Formula, Space group, System, Functional, Remark, Result, expt.
MgTiRhIn, F-43m, -, TM, -, mean electron effective mass 1.23 m_e, -
Zn2Pb3STe4, "Cm, no. 8", -, vdW-DF3-opt1, doubtful, mean electron effective mass 0.35 m_e, -
ZnMgO2, "Pmmn, no. 59", -, r2SCAN, -, lattice constant a 3.003 Å; lattice constant b 4.232 Å; lattice constant c 5.989 Å; density 5.310 g/cm³; mean distance to the nearest neighbour 2.100 Å, -
CaAuAlSi2, I-4m2, -, HSE12s, -, calculated band gap 0.00 eV, -
Zn2LaSrSi2, "P-3m1, no. 164", -, MS0, "doubtful: the average over energy may be far from the value at the Fermi level itself, and can even change the other way", density of states within about 0.2 eV of the Fermi level 0.364 states/eV per atom, -
CdZn3W4O16, P2, +2% biaxial strain in the (100) plane, r2SCAN, without LO-TO splitting, highest zone-center phonon frequency 898 cm-1, -
SnBaSc2O6, "R3, no. 146", -, PBEsol, doubtful, hole mass (harmonic mean over directions) 2.201 m_e, -
IrCsRb2O6, "Fm-3m, no. 225", -, vdW-DF-cx, -, formation energy -1.21 eV/atom, -
K2TeO4 (potassium tellurate), "I4/mmm, no. 139", -, r2SCAN, -, hole mass (harmonic mean over directions) 2.209 m_e, -
SnMgS2, "P3m1, no. 156", -, PBEsol+SOC, -, calculated band gap 1.43 eV, -
Mo2WSe2Te4, "P3m1, no. 156", (0001) in-plane biaxial strain of -2%, r2SCAN+rVV10, -, lattice constant a 3.382 Å; lattice constant c 21.68 Å; density 8.075 g/cm³; mean distance to the nearest neighbour 2.646 Å; shortest distance from Te to its first shell of neighbours 2.694 Å; longest distance from Te to its first shell of neighbours 2.695 Å, -
NiV, "P4/mmm, no. 123", -, WC+SOC, -, density of states within about 0.2 eV of the Fermi level 0.926 states/eV per atom; mean Fermi velocity 3.656 10⁵ m/s, -
AlMgSc, "Imma, no. 74", -, optB88-vdW, -, volume 20.2 Å³/atom, -
GaLi2BS4, "I-4, no. 82", -, HSE06+BSE, -, refractive index at 589 nm with excitons 2.443, -
Cu2CdSiS2Te2, C2, -2% uniaxial strain along [001], HSE06, -, lowest optical phonon at the zone centre (negative if imaginary) 52.69 cm⁻¹, -
Rh2CoAl3, P4/mmm, -, r2SCAN, -, volume 12.6 Å³/atom, -
SiC (silicon carbide), "C2/m, no. 12", uniaxially strained by -2.4% along [100], GFN1-xTB (tight binding), without LO-TO splitting, highest zone-center phonon frequency 894 cm-1, "unstrained SiC (3-layer polytype, F-43m): highest zone-centre phonon = 795 cm⁻¹ (Raman)"
Ag2AuIn, P4/mmm, on the lattice of Pd2AuIn, HSE06, without LO-TO splitting, highest zone-center phonon frequency 193 cm-1, -
NaCaBi, F-43m, -, LDA, -, lowest optical phonon at the zone centre (negative if imaginary) 141.8 cm⁻¹, -
KAlO2 (potassium aluminate), "P4_12_12, no. 92", -, r2SCAN, -, volume 14.6 Å³/atom, "KAlO2 (Pbca): volume = 14.35 Å³/atom (300 K, diffraction)"
GaSF, "R3m, no. 160", pressurized to 6 GPa, LDA, -, volume 16.1 Å³/atom, -
V4Ir6AlIn, I4/mmm, -, AM05, -, density of states within about 0.4 eV of the Fermi level 0.831 states/eV per atom, -
NbLu2LiO6, "R3, no. 146", -, SOGGA, -, mean electronic relative permittivity 4.394; long-wavelength refractive index (mean over directions) 2.096; birefringence (extraordinary less ordinary index) -0.067, -
Ga2AlN2As, P3m1, on the lattice of Ga2AlN2P, r2SCAN, -, mean distance to the nearest neighbour 2.004 Å; mean distance from the As site to its 4 nearest neighbours 2.301 Å, -